DFT results

At the PBEsol level, ordered Sc$_{0.5}$Ga$_{0.5}$N [R-3m] (lattice parameters set to ScInN$_{2}$ values) shows a calculated smallest valence-to-conduction band gap at the same k-point of 1.760 eV.
According to HSE06, a sheet of Sb2SeTe2 has a calculated smallest valence-to-conduction band gap at the same k-point of 1.149 eV.
Experimentally, unstrained SiO2 (P42/mnm) has an optical gap of 8.75 eV (single crystal, 290 K, optical absorption threshold). According to HSE06@PBE, stishovite (SiO2) [P42/mnm] (-1.2% uniaxial strain along [110]) has a calculated smallest valence-to-conduction band gap at the same k-point of 7.263 eV.
According to LDA, a sheet of BaSiCS (remark: doubtful: the gap is so narrow that the bands may be crossed or inverted) has a calculated smallest valence-to-conduction band gap at the same k-point of 0.363 eV.
At the LDA level, Ge$_{2}$P$_{2}$Te$_{5}$ [P-3m1] shows a calculated smallest valence-to-conduction band gap at the same k-point of 0.281 eV.
According to rSCAN, Sr$_{2}$ZrTiO$_{6}$ [Fm-3m] (lattice parameters set to Ba$_{2}$ZrTiO$_{6}$ values) has a calculated smallest valence-to-conduction band gap at the same k-point of 2.758 eV.
According to GW (G0W0@PBE), In$_{3}$AlGa$_{2}$P$_{6}$ [P31m] (biaxial ε$_{∥}$ = +2%, (0001) plane) has a calculated smallest valence-to-conduction band gap at the same k-point of 1.516 eV.
At the HSE06@PBE level, Ge3Hf3N8 [P-6] shows a calculated smallest valence-to-conduction band gap at the same k-point of 2.902 eV.